Within PBE+U, Mn1 Na1 O8 W2 [P2/c, No. 13] is found to have a net magnetization of 0.0 Bohr magnetons per atom.
Within r2SCAN, Co2 Ir1 Ta1 [P4/mmm, No. 123] (sheared by +3.38% between the [110] and [001] axes) is found to have a density of states within about 0.2 eV of the Fermi energy of 0.638 states/eV per atom, a mean Fermi velocity ⟨vF⟩ of 3.395 10⁵ m/s, an elastic strain energy of 9.201 meV atom⁻¹ and a shear stress τ of 6.798 GPa.
Within PET-MAD-S 1.6 (machine-learned potential), Al1 In1 Li2 Te4 [I-4, No. 82] is found to have an elastic stiffness constant C44 of 18.61 GPa, a Poisson's ratio (Hill) of 0.294, a longitudinal sound velocity vl (polycrystalline) of 3.147 km s⁻¹, a polycrystalline transverse sound velocity of 1.698 km s⁻¹ and a Debye temperature from elastic constants of 178.6 K.
Within PBEsol, ordered Sc0.8In0.2N [I4/mmm, No. 139] (uniaxial [110] strain of +3%, laterally clamped) is found to have a uniaxial normal stress (compression negative) of 9.703 GPa.
Within PBE+D3(BJ), Al1 B3 N4 [Imm2, No. 44] (under 0.5 GPa pressure) is found to have an a of 2.638 angstrom, a b-axis lattice constant of 12.53 angstrom, a unit-cell parameter c of 4.709 angstrom, a crystallographic density Dx of 2.463 g/cm³, an average distance from each atom to its closest neighbor of 1.499 angstrom and a smallest first-neighbour distance of aluminum of 1.663 angstrom.
In the lab, unstrained WMoSe4 (alloy, P63/mmc) shows a smallest direct gap of 1.6 eV (80 K, reflectance). Within PBE0@PBE, WMoSe4 [P-6m2] (-2.25% uniaxial strain along [0001], other dimensions held) is found to have a calculated lowest direct bandgap of 2.619 eV.
ordered CdSe0.5Te0.5 [P3m1, No. 156] was studied in MACE-MPA-0+D3(BJ) (machine-learned potential), where its volume equals 32 Å³ per atom.
Within PBEsol, Ni2 Pt1 Si4 Zr1 [Pm, No. 6] (under 4 GPa pressure) is found to have a volume of 14 Å³ per atom.
An isolated sheet of ordered W0.5Mo0.5S2 (-0.75% in-plane biaxial strain) was studied in HSE06, where its CBM depth below vacuum equals 3.9 eV.
Mg2 O6 Si1 Sn1 [R3, No. 146] (uniaxial strain ∥ [0001]: +3.6%) was studied in rigid-ion Morse (force field), where its volume equals 11 Å³ per atom.
Sc3YAl2N6 [Pmm2] was studied in PBEsol (remark: doubtful), where its average electron effective mass equals 0.28 m0.
Al1 Ga1 In2 O6 [Cm, No. 8] (uniaxial strain ∥ [010]: -2%) was studied in PBEsol, where its a equals 12.24 angstrom, its b-axis lattice constant equals 3.064 angstrom, its unit-cell parameter c equals 6.411 angstrom, its crystallographic density Dx equals 6.076 g/cm³, its average distance from each atom to its closest neighbor equals 1.928 angstrom and its smallest first-neighbour distance of indium equals 1.992 angstrom.
Within PBE, an isolated sheet of Bi2 In3 Sb2 Sc1 Te12 (+3% in-plane biaxial strain) is found to have an elastic strain energy of 11.26 meV atom⁻¹ and an average in-plane stress (tensile positive) of 1.718 N/m.
An isolated sheet of Se6 Sn1 Ti1 Zr1 (-1.2% in-plane biaxial strain) was studied in r2SCAN, where its average distance from each atom to its closest neighbor equals 2.599 angstrom, its thickness d from the bottommost to the topmost atom equals 3.327 angstrom, its smallest first-neighbour distance of selenium equals 2.489 angstrom and its maximum first-shell Se–neighbour separation r_max equals 2.810 angstrom.
ScAlIn2N4 [P2/m] (+2% biaxial strain in the (001) plane) was studied in HSE06, where its calculated lowest direct bandgap equals 1.942 eV.
C1 Fe6 Hf3 Sn2 [P-3m1, No. 164] was studied in PBEsol, where its volume equals 13 Å³ per atom.
In experiments on CdS (F-43m), the highest zone-centre phonon is 246 cm⁻¹ (film, 4.1 nm, 100 K, in situ resonant Raman). Within MACE-MPA-0 (machine-learned potential), rock salt CdS (+4.5% (001) biaxial strain, out-of-plane dimension fixed) (remark: without LO-TO splitting) is found to have a highest optical phonon frequency at Γ of 127 1/cm.
O6 Pb2 Sn1 Zr1 [P4/mmm, No. 123] was studied in PBE0@PBE, where its calculated band-gap energy equals 4.3 eV.
Zn5STe4 [R3m] was studied in SevenNet-l3i5 (machine-learned potential) (remark: without LO-TO splitting), where its highest optical phonon frequency at Γ equals 279 1/cm.
O2 Si1 [P6222, No. 180] was studied in r2SCAN+D3(BJ) (remark: doubtful), where its orientationally averaged effective hole mass (harmonic average) equals 2.740 m0.
Within rev-vdW-DF2, Bi2 Ge1 S7 Sb2 [P-3m1, No. 164] is found to have an average electron effective mass of 0.22 m0.
Cu1 La1 O1 Se1 [P4/nmm, No. 129] (ε_biax = -2.4% in the (001) plane) was studied in MACE-MPA-0+D3(BJ) (machine-learned potential), where its elastic strain energy equals 9.233 meV atom⁻¹ and its mean in-plane stress σ∥ (positive = tensile) equals -3.679 GPa.
ordered Ta0.2Nb0.8N [Cm, No. 8] was studied in r2SCAN, where its a equals 7.699 angstrom, its b-axis lattice constant equals 2.950 angstrom, its unit-cell parameter c equals 10.04 angstrom, its crystallographic density Dx equals 9.527 g/cm³, its average distance from each atom to its closest neighbor equals 2.225 angstrom and its conventional unit cell angle β equals 107.8 degrees.
Ge1 Ir1 Pt5 Si5 [Pm, No. 6] was studied in PBE, where its ΔHf equals -0.6 eV atom⁻¹.